Calculated properties

* Si2CGe in Pm, +2.4% uniaxial strain along [001]: PET-OMat-S (machine-learned potential) volume 15.8 Å³/atom
* cesium silver antimony bromide in I4/mmm: optB88-vdW theoretical band gap 0.71 eV [experiment: Cs2AgSbBr6 (double perovskite, Fm-3m): band gap = 1.64 eV (indirect)]
* Li2CuBi in Fm-3m, under an applied pressure of 16 GPa: DFT-LDA density of states within about 0.2 eV of the Fermi level 0.274 states/eV per atom, mean Fermi velocity 8.277 10⁵ m/s
* Sn5CuO6 in Pmm2: optB88-vdW density of states within about 0.4 eV of the Fermi level 0.176 states/eV per atom
* ScAlN2 in Pna21, -2.25% biaxial strain in the (100) plane: r²SCAN (remark: without LO-TO splitting) highest zone-center phonon 767 cm-1
* Ti2Sn3O10 in P42/mnm: GGA-PBEsol hole mass (harmonic mean over directions) 1.617 m_e
* moissanite-6H (silicon carbide): GLLB-SC hole mass (harmonic mean over directions) 0.498 m_e [experiment: hole mass = 1 m_e (6H, single overall value)]
* CsCl-type cobalt aluminide, (110) biaxial strain, ε = +1%: GGA-PBE density 6.062 g/cm³, mean distance to the nearest neighbour 2.469 Å, shortest distance from Al to its first shell of neighbours 2.469 Å, longest distance from Al to its first shell of neighbours 2.495 Å, strain normal to the (110) plane -0.546 % [experiment: unstrained CoAl (B2, Pm-3m): density = 6.14 g/cm³ (from lattice parameters)]
* Co3Ni2Si10 in C2/m, [010], [001] shear strain component = +2.25%: GGA-PBE density of states within about 0.4 eV of the Fermi level 0.207 states/eV per atom
* MgBrI in P3m1, -1.6% uniaxial strain along [11-20]: PBE+D3(BJ) lowest optical phonon at the zone centre (negative if imaginary) 78.03 cm⁻¹
* H3TeCCl3 in P2_1/c, uniaxially strained by +1% along [010]: PBEsol+D3 theoretical band gap 2.84 eV
* ordered W0.5Mo0.5S0.5Te1.5 in P3m1: rev-vdW-DF2 volume 23.3 Å³/atom
* rhombohedral antimony triiodide in R-3: PBE+D3(BJ) (remark: without LO-TO splitting) highest zone-center phonon 165 cm-1 [experiment: highest zone-centre phonon = 177 cm⁻¹ (powder, Au mode, dispersed in Nujol, infrared absorption)]
* BiPbAsI2 in P-6m2: rVV10 volume 45.2 Å³/atom
* GeSSe in C2/m: r2SCAN+rVV10 theoretical smallest direct gap 0.493 eV
* wurtzite AlP in P63mc: SevenNet-l3i5 (machine-learned potential) volume 20.9 Å³/atom
* ordered Sn0.25Ge0.25Si0.5O2 in P1, uniaxially strained by +1.5% along [001]: GGA-PBEsol electron effective mass 1.03 m_e
* zinc-blende AlAs in F-43m: GGA-PBEsol volume 22.9 Å³/atom [experiment: volume = 22.67 Å³/atom (diffraction)]
* WMo2 in Fmmm, (001) biaxial strain, ε = +1.5%: GGA-PBE longest distance from W to its first shell of neighbours 2.786 Å, strain normal to the (001) plane -1.300 %
* Al4NAs3 in Pmm2: GGA-PBEsol density of states within about 0.2 eV of the Fermi level 0.046 states/eV per atom, shear modulus (Hill average) 45.13 GPa, Young's modulus (Hill average) 115.0 GPa, Poisson's ratio (Hill average) 0.275, Vickers hardness (empirical estimate) 6.814 GPa, longitudinal speed of sound in a polycrystal 6.187 km/s
* HfMoN2 in P-3m1: r²SCAN volume 10.9 Å³/atom
* Ti2Ta2NbVC6 in Amm2, uniaxially strained by -3% along [001]: DFT-LDA density of states within about 0.4 eV of the Fermi level 0.393 states/eV per atom
* cubic lead titanium oxide, Pm-3m starting model: GGA-PBE energy relative to the P4mm structure 38.23 meV/atom
* hafnium dioxide in P4_2/nmc, (100) biaxial strain, ε = -2.4%: HSE06@PBE theoretical band gap 6.37 eV [experiment: unstrained HfO2 (phase not stated): band gap = 5.65 eV (300 K)]
* SrCoTl4 in Cmcm: GGA-PBE largest spin moment on one atom 1.010 μB
* Pb2CdS2Se in P3m1: GGA-PBEsol volume 24.4 Å³/atom
* 1T-SnSe2 in P-3m1, +5.4% shear strain between [1-100] and [0001]: rev-vdW-DF2 (remark: without LO-TO splitting) highest zone-center phonon 235 cm-1
* Ti3SSe5, two-dimensional (2D) nanosheet, at the lattice parameters of Mo3SSe5: GGA-PBE ionization potential 5.56 eV
* Sr2TiNbO6 in P4/mmm: WC theoretical band gap 0.00 eV
* ZrSi5C3Ge3 in Pm: PET-OMat-S (machine-learned potential) (remark: without LO-TO splitting) highest zone-center phonon 812 cm-1
* Ti2NbTa2C5 in R3m, uniaxially strained by -3% along [0001]: GGA-PBE density of states within about 0.2 eV of the Fermi level 0.314 states/eV per atom
* Fe3Co5 in Pmm2: GGA-PBE volume 11.3 Å³/atom